{"formula": "Ga2SiO5", "sg": "Pnma", "xc": "DFT-PBE", "V/N [Å³/atom]": 11.7}
{"formula": "PbSiGe2", "sg": "P-4m2", "case": "+1% uniaxial strain along [110], other dimensions held", "xc": "DFT-PBEsol", "remark": "doubtful", "average DOS within approximately ±0.2 eV of the Fermi level [states/eV per atom]": 0.100}
{"formula": "zinc gallium sulfide", "sg": "Aem2", "xc": "PBE+D4", "configurational energy (I-4 ordering taken as zero) [meV per atom]": 13.03}
{"formula": "FeCoB2 (iron cobalt boride)", "sg": "I-4m2", "xc": "DFT-PBE", "V/N [Å³/atom]": 7.9}
{"formula": "Be2BVO6", "sg": "R3", "xc": "PET-OMat-S (machine-learned potential)", "elastic constant C44 [GPa]": 13.23, "VRH Poisson's ratio": 0.215}
{"formula": "Sc4O3S3", "sg": "P2/m", "case": "at 16 GPa", "xc": "SevenNet-0 (machine-learned potential)", "remark": "doubtful: it relaxed to a cell whose proportions differ from the given one's by over 8%", "V/N [Å³/atom]": 13.4}
{"formula": "Nb3W3C5", "sg": "Cm", "case": "+0.8% uniaxial strain along [100]", "xc": "DFT-PBE", "average DOS within approximately ±0.4 eV of the Fermi level [states/eV per atom]": 0.416, "E_strained − E_unstrained [meV per atom]": 0.707, "uniaxial normal stress (compression negative) [GPa]": 2.688}
{"formula": "ordered Ge0.25Si0.75", "sg": "R3m", "case": "+0.75% biaxial strain in the (0001) plane", "xc": "GFN1-xTB (tight binding)", "softest optical mode frequency at q = 0 (negative if unstable) [cm^-1]": 79.66}
{"formula": "wurtzite GaN", "sg": "P63mc", "case": "-1.5% biaxial strain in the (0001) plane", "xc": "GFN1-xTB (tight binding)", "remark": "without LO-TO splitting", "maximum zone-center phonon frequency (no LO-TO splitting) [cm^-1]": 467, "measured": "unstrained GaN (P63mc): highest zone-centre phonon = 692 cm⁻¹ (300 K, inelastic x-ray scattering)"}
{"formula": "LaNbS4", "sg": "Cm", "case": "at 2 GPa", "xc": "DFT (LDA)", "average DOS within approximately ±0.2 eV of the Fermi level [states/eV per atom]": 0.554}
{"formula": "Ge7Si", "sg": "P3m1", "case": "-2.25% uniaxial strain along [11-20]", "xc": "revPBE", "remark": "doubtful: the gap is so narrow that the bands may be crossed or inverted", "calculated lowest direct bandgap [eV]": 0.071}
{"formula": "ordered Sc0.5Ga0.5BN2", "sg": "P-42m", "case": "-0.8% uniaxial strain along [110]", "xc": "SCAN", "V/N [Å³/atom]": 8.9}